DFT results

* Ge8S3Se2Te3 (space group C2/m): PBE0 computed smallest direct gap 0.934 eV
* Cs2SnBr3I3 (space group Fmm2), +1.5% shear strain between [001] and [010]: HSE06@PBE computed smallest direct gap 1.074 eV [experimental value: unstrained Cs2SnBr3I3 (cubic, Fm-3m): band gap = 1.43 eV]
* Li2AgCl3 (space group Immm), +2.4% isotropic strain within the (100) plane: HSE06 computed smallest direct gap 5.100 eV
* ScInAl2N4 (space group P-42m), at the lattice parameters of ScGaAl2N4: rVV10 computed smallest direct gap 3.056 eV
* ordered ZnSe0.5S0.5 (space group P3m1): LDA computed smallest direct gap 1.248 eV
* BiF3 (space group Fm-3m): MS2 computed smallest direct gap 4.418 eV
* Zr2GeSiO8 (space group R3m): LDA computed smallest direct gap 4.504 eV
* GeSi7C8 (space group P3m1): GFN1-xTB (tight binding) computed smallest direct gap 3.217 eV
* SrHfO3 (space group Imma), +3% biaxial strain in the (001) plane, other dimensions held: WC computed smallest direct gap 3.909 eV [experimental value: SrHfO3 (Pnma): band gap = 6.1 eV (film, spectroscopic ellipsometry)]
* CuSbCl4 (space group P2/m): PBE0+D4 computed smallest direct gap 2.868 eV
* wurtzite GaP (space group P63mc), +3% biaxial strain in the (0001) plane: GW (G0W0@PBE) computed smallest direct gap 1.282 eV [experimental value: GaP (P63mc): band gap = 2.19 eV (nanostructure, film, 10 K, photoluminescence excitation)]
* SnC7 (space group P-43m): LDA computed smallest direct gap 1.441 eV
* In3P2As (space group P63mc): r2SCAN+rVV10 computed smallest direct gap 0.859 eV
* InGa2P3 (space group I-4m2), under +4.5% shear between [100] and [001]: PBE+D3(BJ) computed smallest direct gap 1.150 eV
* cubic CdTe, uniaxial strain ε = -0.5% along [111]: HSE06 computed smallest direct gap 1.393 eV [experimental value: unstrained CdTe (F-43m): band gap = 1.44 eV]
* BaSn3O4 (space group Cm): GW (G0W0@PBE) computed smallest direct gap 1.203 eV
* YSc2Ga3N6 (space group C2), +1% isotropic strain within the (010) plane: vdW-DF2 computed smallest direct gap 1.642 eV
* SrScCuS3 (space group Cmcm): BLYP computed smallest direct gap 1.236 eV
* ScGaN2 (space group P4/mmm), -1.6% uniaxial strain along [100]: HSE06 computed smallest direct gap 1.404 eV
* H2CdO2 (space group Cm), uniaxial strain ε = -2% along [100]: HSE06@PBE computed smallest direct gap 3.321 eV
* cubic antiperovskite Ca3SnO, under +4.5% shear between [001] and [110]: r2SCAN+rVV10 (remark: doubtful: the gap is so narrow that the bands may be crossed or inverted) computed smallest direct gap 0.066 eV
* ordered Mg0.5Zn0.5O (space group P3m1): HSE03 computed smallest direct gap 3.076 eV [experimental value: Mg0.5Zn0.5O (alloy, P63mc): band gap = 4.5 eV (film)]
* TiSnS4 (space group P-3m1): TASK computed smallest direct gap 0.914 eV
* K2NaCl3 (space group I4/mmm), -1% isotropic strain within the (001) plane: HSE06@PBE computed smallest direct gap 6.198 eV